WC predicts that tetragonal FePt3Zn2 (P4/mmm, No. 123) has a total magnetic moment per atom of 0.6 Bohr magnetons per atom. HSE06+D3 predicts that hexagonal niobium pentachloride (P6_3/mmc, No. 194) has a calculated Eg of 3.9 eV. In experiments on NbCl5 (C2/m), the band gap is 2.7 eV. DFT-r2SCAN predicts that rhombohedral Au2Cu3 (R-3m, No. 166) has a formation energy of 0.0 eV per atom. DFT (LDA) gives tetragonal Ti4N3 (I4/mmm, No. 139) (at a pressure of 10 GPa) a DOS within ~0.2 eV of EF of 0.506 states/eV per atom. DFT-PBEsol predicts that rhombohedral CuMoF6 (R-3, No. 148) has a mass per unit volume of 4.294 g/cm³, a mean nearest-neighbour distance of 1.937 Å, a lattice constant a of 5.117 Å, a lattice constant c of 13.99 Å and a mean distance d_avg of the 6 nearest atoms from the Cu site of 2.080 Å. PET-OMat-S (machine-learned potential) predicts that tetragonal VZn5Ag2 (I4/mmm, No. 139) has a min. optical phonon freq. at Γ (imag. as negative) of 77.79 1/cm. OFR2 predicts that trigonal tungsten diselenide (P-3m1, No. 164) (at a pressure of 8 GPa) has a calculated Eg of 0.0 eV. Measurements on WSe2 (2H, P63/mmc) at ambient pressure find a band gap of 1.2 eV (bulk, indirect). DFT-PBEsol predicts that delafossite silver aluminum oxide (R-3m, No. 166) has a median optical transition energy of 4.841 eV. B3PW91 predicts that triclinic C12H12N2S2 (P-1, No. 2) (at a pressure of 3 GPa) has a calculated minimum direct energy gap of 3.833 eV. DFT-PBEsol predicts that monoclinic AGSe (Cm, No. 8) has an average volume per atom of 25 A^3/atom. In experiments on AgGaSe2 (I-42d), the volume is 24.42 Å³/atom (diffraction). HSE06+D3(BJ) gives C30H36Br2N2O4 (P-1) (at 1 GPa) a CBM effective mass of 2.87 m₀. DFT (LDA) predicts that palmierite-type Ba3Nb2O8 (remark: doubtful: it includes the strain energy of another functional's geometry) has a formation energy of -3.3 eV per atom. PBEsol+SOC gives orthorhombic HfMnCoPt (Pmmm, No. 47) a DOS within ~0.2 eV of EF of 0.633 states/eV per atom, a max. atomic spin moment ms of 3.064 μ_B and a max. abs. orbital moment on a single atom of 0.044 μ_B. DFT-r2SCAN gives hexagonal ordered TiRhGa0.5Al0.5 (P-6m2, No. 187) a lattice constant a of 4.392 Å, a lattice constant c of 5.233 Å, a mass per unit volume of 7.566 g/cm³ and a mean nearest-neighbour distance of 2.554 Å. LAK predicts that orthorhombic SbGaO3 (Pnma, No. 62) (remark: doubtful: it includes the strain energy of another functional's geometry) has a formation energy of -1.6 eV per atom. HSE06+D3 predicts that triclinic C6Br8O4 (P-1, No. 2) (at a pressure of 3 GPa) has a calculated minimum direct energy gap of 3.087 eV. WC predicts that monoclinic PbSnTe2 (C2/m, No. 12) (remark: doubtful: it includes the strain energy of another functional's geometry) has an E − E(C2/m ordering) of 0.384 meV per atom. PET-OMAD-S (machine-learned potential) gives rhombohedral Mg4Au3Pb (R-3m, No. 166) a formation energy of -0.4 eV per atom. DFT-r2SCAN predicts that orthorhombic V3IrRh (Cmcm, No. 63) has an average volume per atom of 14 A^3/atom. DFT-PBEsol gives orthorhombic ordered PtGe1.5Si0.5 (Aem2, No. 39) (cell parameters taken from Ni2Ge3Si) a DOS within ~0.4 eV of EF of 0.263 states/eV per atom. r2SCAN-L gives orthorhombic ordered Al0.875Ga0.125P0.25As0.75 (Pmm2, No. 25) (remark: doubtful: it includes the strain energy of another functional's geometry) a formation energy of -0.6 eV per atom. MACE-MPA-0 (machine-learned potential) predicts that tetragonal CaSc2Pt3 (P4/mmm, No. 123) has an elastic modulus C44 of 38.09 GPa, a VRH Poisson's ratio of 0.325, a longitudinal wave velocity of the polycrystalline aggregate of 3.683 km/s, a polycrystalline transverse sound velocity of 1.874 km/s and a θD from the mean sound velocity of 233.7 K. DFT-PBEsol gives orthorhombic ZrNb2C2 (Immm, No. 71) a θD from the mean sound velocity of 595.8 K. DFT-r2SCAN gives hexagonal V5Ni (P6_3/mmc, No. 194) a DOS within ~0.4 eV of EF of 1.130 states/eV per atom.